Computed values

We ran r2SCAN on YMn4P2 (P4_2/mnm) and found that its bulk modulus K is 88 GPa.
We ran r2SCAN+rVV10 on Ge2Se3 (R-3m) and found that its bulk modulus K is 40 GPa.
When TlNbO4 (P2/c) is calculated with r2SCAN, the bulk modulus K is 150 GPa.
When BaAl2Te2Se2 (Cccm) is calculated with r2SCAN, the bulk modulus K is 26 GPa.
We ran r2SCAN+rVV10 on K2Ag2SnSe4 (P2/c) and found that its bulk modulus K is 28 GPa.
We ran r2SCAN+U on Rb2Mn(HPO4)(H2PO4)F2 (P2_1) and found that its bulk modulus K is 30 GPa.
We ran r2SCAN on Ti7Ni3 (P4/mmm) and found that its bulk modulus K is 145 GPa.
When rock-salt SrSe (Fm-3m) is calculated with r2SCAN+rVV10, the bulk modulus K is 47 GPa. Experiment gives SrSe (Fm-3m) a bulk modulus of 45 GPa (powder, high-pressure X-ray diffraction).